BiCl (space group C2/m) by r²SCAN+rVV10 -> hole effective mass in the heaviest direction 1.04 mₑ, separation ΔE between the top valence band and the next lower band at the hole band edge 0.27 eV, minimum interband spacing to the next-higher band over near-edge electron states 0.25 eV, smallest energy separation to the next band among states near the valence band maximum 0.17 eV, heavier-carrier mean m* 0.44 mₑ, contrast in directionality between electrons and holes 9.9
CsMn₄As₃ (space group P4/mmm) by r²SCAN+rVV10 -> hole effective mass in the heaviest direction 42.55 mₑ, separation ΔE between the top valence band and the next lower band at the hole band edge 0.00 eV, minimum interband spacing to the next-higher band over near-edge electron states 0.03 eV, smallest energy separation to the next band among states near the valence band maximum 0.00 eV
ZrSnO₄ (space group P2/c) by r²SCAN+rVV10 -> hole effective mass in the heaviest direction 3.87 mₑ, separation ΔE between the top valence band and the next lower band at the hole band edge 0.22 eV, minimum interband spacing to the next-higher band over near-edge electron states 0.32 eV, smallest energy separation to the next band among states near the valence band maximum 0.00 eV
Tl₂Mn₂ThSe₅ (space group C2/m) by r2SCAN meta-GGA -> hole effective mass in the heaviest direction 2.24 mₑ, hole DOS mass 0.82 mₑ, separation ΔE between the top valence band and the next lower band at the hole band edge 0.41 eV, smallest energy separation to the next band among states near the valence band maximum 0.32 eV
AgP₂ (space group P2₁/c) by r2SCAN meta-GGA -> hole effective mass in the heaviest direction 1.57 mₑ, separation ΔE between the top valence band and the next lower band at the hole band edge 1.23 eV, minimum interband spacing to the next-higher band over near-edge electron states 0.27 eV, smallest energy separation to the next band among states near the valence band maximum 0.97 eV, magnitude of the exchange splitting of the conduction band edge 0.00 eV, splitting between the spin-up and spin-down valence band maxima 0.00 eV
BiTaO4 (space group C2/c) by r2SCAN meta-GGA -> hole effective mass in the heaviest direction 2.43 mₑ, separation ΔE between the top valence band and the next lower band at the hole band edge 0.74 eV, minimum interband spacing to the next-higher band over near-edge electron states 0.04 eV, smallest energy separation to the next band among states near the valence band maximum 0.53 eV, magnitude of the exchange splitting of the conduction band edge 0.00 eV, splitting between the spin-up and spin-down valence band maxima 0.00 eV
Ba₂TiPoO₆ (space group R3̄) by r2SCAN meta-GGA -> hole effective mass in the heaviest direction 0.43 mₑ, separation ΔE between the top valence band and the next lower band at the hole band edge 1.60 eV, minimum interband spacing to the next-higher band over near-edge electron states 0.07 eV, smallest energy separation to the next band among states near the valence band maximum 1.41 eV
AgBr (space group P3̄m1) by r2SCAN meta-GGA -> hole effective mass in the heaviest direction 2.63 mₑ, separation ΔE between the top valence band and the next lower band at the hole band edge 0.10 eV, minimum interband spacing to the next-higher band over near-edge electron states 2.85 eV, smallest energy separation to the next band among states near the valence band maximum 0.00 eV, average intralayer effective mass of electrons at the r²SCAN level 0.35 mₑ; vs measured: AgBr (Fm-3m): hole mass = 0.79 m_e (single crystal, polaron mass; one of two values from band anisotropy, cyclotron resonance)
Sr2GeO4 (space group P21/c) by r2SCAN meta-GGA -> hole effective mass in the heaviest direction 44.37 mₑ, separation ΔE between the top valence band and the next lower band at the hole band edge 0.01 eV, minimum interband spacing to the next-higher band over near-edge electron states 1.39 eV, smallest energy separation to the next band among states near the valence band maximum 0.00 eV, magnitude of the exchange splitting of the conduction band edge 0.00 eV, splitting between the spin-up and spin-down valence band maxima 0.00 eV
BaCd₂As₂ (space group P3̄m1) by r2SCAN meta-GGA -> hole effective mass in the heaviest direction 1.02 mₑ, hole DOS mass 0.45 mₑ, separation ΔE between the top valence band and the next lower band at the hole band edge 0.21 eV, smallest energy separation to the next band among states near the valence band maximum 0.11 eV, contrast in directionality between electrons and holes 59.4, heavier-carrier mean m* 0.25 mₑ
NaTlS (space group P4/nmm) by r²SCAN+rVV10 -> hole effective mass in the heaviest direction 1.05 mₑ, separation ΔE between the top valence band and the next lower band at the hole band edge 0.21 eV, minimum interband spacing to the next-higher band over near-edge electron states 0.35 eV, smallest energy separation to the next band among states near the valence band maximum 0.00 eV, heavier-carrier mean m* 1.01 mₑ
delta-GaSe (space group P63mc) by r²SCAN+rVV10 -> hole effective mass in the heaviest direction 1.59 mₑ, separation ΔE between the top valence band and the next lower band at the hole band edge 0.79 eV, minimum interband spacing to the next-higher band over near-edge electron states 0.01 eV, smallest energy separation to the next band among states near the valence band maximum 0.35 eV, mean in-plane effective mass of electrons me* 0.28 mₑ; vs measured: GaSe (P63mc): hole mass = 1.33 m_e (film, 2 layers, in the basal plane, room-temperature ARPES)